First-principles data

* CaZnCN (P4/nmm): HSE theoretical band gap 0.00 eV
* ordered Mg0.25Zn0.75Te (No. 6): HSEsol+SOC theoretical band gap 1.86 eV [experiment: Mg0.25Zn0.75Te (alloy, F-43m): band gap = 2.4 eV (UV-vis-NIR transmittance)]
* CaCoOS (Cmc21), +1.5% shear strain between [010] and [100]: HSE theoretical band gap 3.24 eV
* ordered Cd0.25Hg0.5Zn0.25Te (No. 160): PBE0 theoretical band gap 1.16 eV